rev-vdW-DF2 predicts that orthorhombic Bi2O2Se (Fmmm, #69) has a calculated band gap of 0.42 eV.
WC gives the (111) surface plane of cubic NiCu2 (Fm-3m, #225) (t_film = 19.0 Å) (remark: doubtful: it includes the strain energy of another functional's geometry) a surface energy of 1.19 J m-2.
DFT (PBEsol) predicts that the (110) surface plane of tetragonal K2HgO2 (I4/mmm, #139) (t_film = 8.3 Å) has an electron affinity (EA) of 1.96 eV.
SCAN predicts that the (10-10) surface plane of wurtzite BP (t_film = 13.8 Å) has a calculated minimum direct band gap of 1.746 eV. Experimentally, BP (F-43m) has a smallest direct gap of 4.25 eV (film, photo- and electroreflectance).
DFT (PBEsol) gives rhombohedral NiFe (R-3m, #166) a DOS near E_F (about ±0.4 eV) of 1.018 states/eV per atom, a spin polarisation in the vicinity of the Fermi level of -45.26 % and a max. atomic spin moment m_s of 2.501 μB. Experiment gives Fe0.5Ni0.5 (alloy, Fm-3m) an ordered moment of 2.54 μB (single crystal, for Fe, 300 K, disordered, neutron scattering).
rev-vdW-DF2 gives monoclinic ordered W0.5Mo1.5PtAg (Pm, #6) (remark: doubtful: it includes the strain energy of another functional's geometry) a formation enthalpy of 0.21 eV per atom.
r2SCAN meta-GGA gives Cd(In) in tetragonal Ag3In2Sn (P4/mmm, #123) (1-in-8 replacement) (remark: doubtful) a substitution energy of -0.13 eV.
PET-OMat-S+D3(BJ) (machine-learned potential) gives the (100) surface of Al2Ga3P5 (I-4m2) (5.8 Å film) a surface energy of 1.12 J m-2.
DFT-LDA gives S(P) (next to 3 Zn and 6 Zr) in trigonal ZrZnP (P31m, #157) (1-in-9 replacement) (remark: doubtful: it includes the strain energy of another functional's geometry) a substitution energy of 0.45 eV.
optB88-vdW predicts that a sheet of HfZrSSe2Te (remark: doubtful: it includes the strain energy of another functional's geometry) has a mixing energy relative to isostructural Hf2SSe2Te and Zr2SSe2Te sheets of -1.606 meV atom⁻¹.
r2SCAN meta-GGA gives orthorhombic HfSnSi2O8 (Immm, #71) (remark: doubtful: it includes the strain energy of another functional's geometry) a formation enthalpy of -2.74 eV per atom.
PET-MAD-S 1.6 (machine-learned potential) predicts that trigonal La3ScGa2Te9 (P31m, #157) (remark: doubtful: it includes the strain energy of another functional's geometry) has an enthalpy of mixing ΔH_mix from the P3m1 end members LaScTe3 and LaGaTe3 of 1.283 meV atom⁻¹.